DFT results

Q: What does r2SCAN+rVV10 give for monoclinic BiAsO4 (P2_1/m)?
A: The average volume per atom is 14 Å³/atom.
As measured, BiAsO4 (P21/c) has a volume of 13.35 Å³/atom (diffraction).

Q: What does r²SCAN give for tetragonal CsCo8Ni12N4 (P4/mmm)?
A: The modulus of elasticity in shear is 25 GPa and the tensile modulus is 65 GPa.

Task: estimate the r²SCAN result for monoclinic Na2Mo2O7 (C2/m).
Answer: calculated minimum direct band gap 4.08 eV

Q: What does a learned potential, on a structure that the potential relaxed and DFT didn't give for orthorhombic TaNiBe (Imma)?
A: The volume after relaxation with a machine-learning interatomic potential instead of DFT is 11.97 Å³/atom, the formation energy from a machine-learning potential on its own relaxed structure without DFT relaxation is -0.252 eV per atom and the ML-potential decomposition energy (negative if stable, structure relaxed by the potential and not by DFT) is 91 meV/atom.

Q: What does r2SCAN+rVV10, against HSE06's band edges give for interstitial H in HgZn2BeTe4 (I-42m)?
A: The donor depth below E_c is 1.05 eV, the acceptor level above the VBM is 0.95 eV, the deepest defect level measured from the nearest band edge is 0.95 eV and the formation energy of H_i⁺ at the VBM is 1.14 eV.

Q: What does r²SCAN give for Ac2BeO4 (P21/c)?
A: The average volume per atom is 14 Å³/atom.

Q: What does r²SCAN give for hexagonal Na2P (P-6m2) (remark: the magnetic order is undecided)?
A: The highest magnetic moment on any atom is 0.18 μ_B, the magnetization is 0.05 T, the absolute DOS spin polarization at E_F is 61 % and the energy by which FM order is favored over the best competing order is 1 meV per magnetic atom.

Q: What does r2SCAN+U give for cubic Ac2FeAlO6 (Fm-3m)?
A: The density is 8.71 g/cm3 and the decomposition energy ΔE_d (compound minus competing phases) is 13 meV/atom.

Q: What does HSE give for Zn15Co16SiO48 (P1)?
A: The calculated bandgap is 1.7 eV.

Task: estimate the r2SCANh result for monoclinic LiCa3GdPd11O16 (Cm) (remark: the magnetic order is undecided).
Answer: highest magnetic moment on any atom 6.90 μ_B, magnetization 0.22 T and energy by which FM order is favored over the best competing order 0.0 meV per magnetic atom

Task: estimate the r²SCAN result for a trigonal K3Pd8Hg(0001) slab (P3m1).
Answer: E_surf 0.6 J/m2

Task: estimate the r2SCAN+rVV10 result for monoclinic IrOsSbTeS2 (P2_1) (NM calculation).
Answer: heat of formation -0.4 eV per atom